Computed values

In2AlSb3 in P3m1 was studied in GGA-PBEsol, where its volume per atom equals 32.7 A^3/atom.

Ba2PtAu in Amm2 was studied in BEEF-vdW, where its density of states within about 0.2 eV of the Fermi energy equals 0.565 states/eV per atom and its Fermi velocity averaged over the Fermi surface equals 5.141 10⁵ m/s.

Within PET-OMAD-S (machine-learned potential), RhAl3 in Cmcm is found to have a GH of 52.11 GPa, a Young's modulus (Voigt–Reuss–Hill average) of 137.8 GPa, a Poisson's ratio (Voigt–Reuss–Hill average) of 0.322, a longitudinal wave speed cL in a polycrystal of 6.114 km/s, a polycrystalline transverse sound velocity of 3.134 km/s and a Debye temperature from elastic wave velocities of 429.7 K.

Be2Zn3S4Se in I-4m2 was studied in HSE06 hybrid DFT, where its formation enthalpy equals -0.99 eV atom⁻¹.

KCd2InTe2Se2 in Fmm2 was studied in GGA-PBEsol, where its harmonic average of the effective mass of holes over crystal directions equals 0.335 m0, its GH equals 8.58 GPa, its Young's modulus (Voigt–Reuss–Hill average) equals 23.05 GPa, its maximum zone-centre vibrational frequency of the computational cell equals 223.0 1/cm, its Poisson's ratio (Voigt–Reuss–Hill average) equals 0.343 and its longitudinal wave speed cL in a polycrystal equals 2.687 km/s.

LaZnGa in P63/mmc was studied in r2SCAN meta-GGA, where its lowest Γ-point phonon frequency excluding acoustic modes (imaginary reported as negative) equals -112.6 1/cm.

Mg2RuIn in Imm2 was studied in GGA-PBEsol, where its density of states within about 0.2 eV of the Fermi energy equals 0.337 states/eV per atom, its Fermi velocity averaged over the Fermi surface equals 4.141 10⁵ m/s, its GH equals 45.64 GPa, its Young's modulus (Voigt–Reuss–Hill average) equals 116.7 GPa, its direction-averaged ωp equals 3.252 eV and its mean ρ0 × λ over crystal directions equals 23.78 10⁻¹⁶ Ω m².

FeB4 in Immm was studied in r2SCAN meta-GGA, where its computed electronic band gap equals 0.00 eV. Measurements on FeB4 (Pnnm) find a band gap of 0 eV (a metal, no gap).